DFT results

CoNi2Cu (space group P2/m, monoclinic), -2.4% [010] uniaxial strain / MACE-MPA-0 (machine-learned potential) / elastic strain energy: 5.632 meV atom⁻¹ / axial stress under uniaxial loading (tensile positive): -7.015 GPa
TaSiC2 (space group P3m1, trigonal), pressure: 6 GPa / GGA-PBEsol / volume strain εV: -2.664 %
SiSn (space group R3m, rhombohedral) / HSE / calculated VBM–CBM gap: 1.0 eV
AgCuAl2 (space group R3m, rhombohedral) / PET-OMat-S (machine-learned potential) / lowest optical phonon frequency at Γ (imaginary shown as negative): 68.14 cm⁻¹
Ba2ZrTiO6 (space group Fm-3m, cubic) / HSE / calculated VBM–CBM gap: 3.9 eV; vs lab value: Ba2ZrTiO6 (alloy, Pm-3m): band gap = 3.3 eV (diffuse reflectance)
CoFe (space group Pm-3m, cubic), -1% [111] uniaxial strain / PET-OMat-S (machine-learned potential) / atomic volume: 11 Å³ per atom; vs lab value: unstrained CoFe (Pm-3m): volume = 11.66 Å³/atom (diffraction)
Ba2TiPbO6 (space group Amm2, orthorhombic) / MACE-MPA-0 (machine-learned potential) / atomic volume: 15 Å³ per atom
CoAgCuAl (space group I-4m2, tetragonal), -2% (001) biaxial strain / GGA-PBEsol / calculated VBM–CBM gap: 0.0 eV